Computed values

[DFT-PBE] tetragonal Co4Zr4Si7 (I4/mmm, No. 139): ΔHf = -0.83 eV atom⁻¹
[GW (G₀W₀@PBE)] I-gold(I) bromide (I41/amd, No. 141): theoretical lowest direct bandgap = 2.443 eV
[PBE0@PBE] La2Se3 (R-3m): theoretical lowest direct bandgap = 3.937 eV; vs expt.: La2Se3 (I-43d): band gap 2.3 eV
[DFT-PBEsol] fluorite-type Al2Cu, ε_biax = +3% in the (001) plane, all other strains zero: lowest zone-centre optic mode frequency (negative when imaginary) = 235.5 cm⁻¹
[DFT-PBE] orthorhombic TiMoRuCo (Pmmm, No. 47): DOS near EF (about ±0.2 eV) = 1.306 states/eV per atom, Fermi-surface average of vF = 3.532 10⁵ m/s
[DFT-PBEsol] cubic CdZnAl4O8 (F-43m, No. 216) (remark: without LO-TO splitting): highest-frequency Γ mode without LO–TO splitting = 815 cm⁻¹
[HSE03] NaCl-type gallium phosphide: theoretical energy band gap = 0.00 eV; vs expt.: GaP (F-43m): band gap 2.24 eV (p-type)
[PET-OMat-S (machine-learned potential)] In2GaSb3 (Pm), -1.5% uniaxial strain along [001]: cell volume per atom = 34.0 Å³/atom
[DFT (LDA)] BiSbI6, freestanding sheet, uniaxial ε = +2% along the shortest lattice translation: average electron effective mass = 0.50 m0
[DFT-PBEsol] α-aluminum arsenate, +3% (0001) biaxial strain: unit cell dimension a = 5.201 Å, length of lattice vector c = 11.19 Å, D_calc = 3.151 g/cm³, average nearest-neighbor distance ⟨dNN⟩ = 1.707 Å, shortest Al nearest-neighbour distance = 1.759 Å, distance from Al to its farthest first-shell neighbor = 1.761 Å; vs expt.: unstrained AlAsO4 (hexagonal, P3121): a = 5.04, c = 11.24 Å; unstrained AlAsO4 (trigonal, P3121): density 3.36 g/cm³ (293 K, X-ray density)
[BLYP] tetragonal lanthanum oxyfluoride: ΔHf = -4.11 eV atom⁻¹; vs expt.: LaOF (R-3m): formation enthalpy -1211 kJ/mol (powder, 298 K, oxide melt drop solution calorimetry)
[DFT-PBE] trigonal GaB2N2As (P3m1, No. 156), at 5 GPa: DOS near EF (about ±0.2 eV) = 0.042 states/eV per atom